Simulation summary

According to r2SCAN, KBH4 (space group No. 160) (remark: without LO-TO splitting) has a top zone-centre optical mode of 2411 1/cm. As measured, KBH4 (rock salt type, face-centred cubic, Fm-3m) has a highest zone-centre phonon of 2305 cm⁻¹ (powder, Raman spectroscopy).
According to r2SCAN, In2CdS4 (space group No. 82) has an effective hole mass mh* along the direction of largest mass of 1.26 m_e, an energy separation to the next band at the valence band maximum of 0.00 eV, a smallest direct gap between the first and second conduction bands near the band edge of 1.82 eV, a minimum VB1–VB2 splitting over states near the VBM of 0.00 eV, an absolute CBM offset between spin channels of 0.00 eV and an energy separation between the VBM and the opposite-spin valence band edge of 0.00 eV. As measured, In2CdS4 (Fd-3m) has a hole mass of 0.3 m_e.